Crystal  Space group  Case  Theory  Remark  Calculated electronic band gap [eV]  measured
Ba$_{2}$Sr$_{2}$InGa$_{3}$Al$_{4}$  I4mm, tetragonal  -  optB86b-vdW  -  0.0  -
Sc$_{2}$Zr$_{2}$CoNiZn$_{2}$  I4mm, tetragonal  8 GPa  MS-B86bl  -  0.0  -
BaBi  C2/m, monoclinic  -  HSE  -  0.0  -
wurtzite BN  -  +2.4% axial strain along [1-100] at fixed cross-section  GGA-PBEsol  -  5.0  unstrained BN (hexagonal, P63/mmc): band gap 6.5 eV (approximate value)
Rb$_{2}$Na$_{2}$MgZn$_{3}$As$_{4}$  Fmm2, orthorhombic  -  HSE  -  0.9  -
MgZn4Se5  I-4m2  -  TPSSh  -  2.3  -
ordered W$_{0.5}$Mo$_{0.5}$Se$_{2}$  R3m, rhombohedral  -  DD-RSH-CAM  -  1.4  W0.5Mo0.5Se2 (monolayer, P63/mmc): optical gap 1.65 eV (monolayer, 12 K, photoluminescence)
LaIrPoO$_{6}$  P312, trigonal  -  Hartree-Fock  -  10.6  -
NaAgLiSb  P63mc  -  PBEsol0  -  1.0  -
Ga2Se3  Pbcn  -  r²SCAN  -  0.0  Ga2Se3 (phase not stated): band gap 1.9 eV
Cs$_{2}$AuBr  P4/mmm, tetragonal  -  DD-RSH-CAM  -  3.2  -
NiNO$_{2}$F$_{6}$  Cmmm, orthorhombic  1.5 GPa  HSE06+D3(BJ)  doubtful  1.4  -